tetragonal Ga$_6$PdLa (P4/mmm) / DFT (r2SCAN) / abs. cross section per particle volume (small sphere in water, 400–700 nm): 12 μm²/μm³ / abs. cross section per particle volume (small sphere in water, 700–1350 nm): 5.1 μm²/μm³
tetragonal ZnAuCu$_2$ (P4/mmm) / DFT (r2SCAN) / stiffness matrix element C$_{11}$: 183 GPa / stiffness matrix element C$_{12}$: 132 GPa / stiffness matrix element C$_{13}$: 132 GPa / stiffness matrix element C$_{33}$: 178 GPa / stiffness matrix element C$_{44}$: 64.9 GPa / stiffness matrix element C$_{66}$: 61.2 GPa
monoclinic MnNiBa$_2$ClF$_7$ (P2$_1$/m) / hybrid DFT (HSE06) / theoretical E$_{gap}$: 4.71 eV
tetragonal ZrAsSe (P4/nmm) / DFT (r2SCAN) / bare intraband plasma frequency ħω_p: 4.80 eV / minimum unscreened ħω_p over polarizations: 1.25 eV / lowest bulk plasmon energy: 19.23 eV / solar-weighted absorptance of an optically thick sample: 51 % / luminous transmittance T$_{lum}$ for a 10 nm thin film: 34 % / width of the energy range where the principal components of Re ε differ in sign: 0.55 eV
monoclinic Bi$_3$TeSe$_3$ (P2$_1$/m) / r2SCAN+rVV10 / closest Bi–Se contact distance: 2.80 Å / closest Bi–Te contact distance: 3.18 Å
orthorhombic AlGaY (Pnma) / DFT (r2SCAN) / average interband dielectric loss factor ε″ over the 800–2500 nm band: 31
triclinic C$_{15}$H$_{13}$Br$_4$NO$_4$ (P$\bar{1}$) / r2SCAN+rVV10 / average QTAIM atomic volume of C: 8.7 Å^3 / average QTAIM atomic volume of H: 6.5 Å^3 / average QTAIM atomic volume of O: 14.3 Å^3 / average QTAIM atomic volume of N: 14.5 Å^3 / average QTAIM atomic volume of Br: 34.6 Å^3
ThRu3B2 (P6/mmm) / DFT (r2SCAN) / theoretical E$_{gap}$: 0.00 eV [experimental value: band gap 0 eV (a metal, no gap)]
orthorhombic Sn$_2$CoLa$_3$ (Pnma) / DFT (r2SCAN) / 5d-projected electron count per La site in the occupied bands: 2.1 / occupied La 5d band centre relative to E$_F$: -1.72 eV / 4f-projected electron count per La site in the occupied bands: 0.1 / occupied La 4f band centre relative to E$_F$: -1.26 eV / 3d-projected electron count per Co site in the occupied bands: 7.8 / occupied Co 3d band centre relative to E$_F$: -2.01 eV
orthorhombic AlSc (Pbam) / DFT (r2SCAN) / ΔE$_f$: -0.48 eV per atom
trigonal bismuth tellurobromide (P3m1) / r2SCAN+rVV10 / electron DOS mass m$_{de}$: 0.26 m₀ / effective density of states in the conduction band at 300 K: 3.4e+18 per cm³ / CB1–CB2 separation: 0.78 eV / effective hole mass: 0.85 m₀ / density of states effective mass of holes: 1.6 m₀ / hole effective density of states (Nv) at 300 K: 5e+19 per cm³
triclinic OsCu$_2$KBr$_8$ (P$\bar{1}$) / r2SCAN+rVV10 shifted to the HSE06 gap / n (λ = 589 nm, E at 44° to a): 1.45 / n (λ = 589 nm, E at 46° to a): 1.87 / 589 nm refractive index along an indicatrix axis inclined at 24° to b: 2.26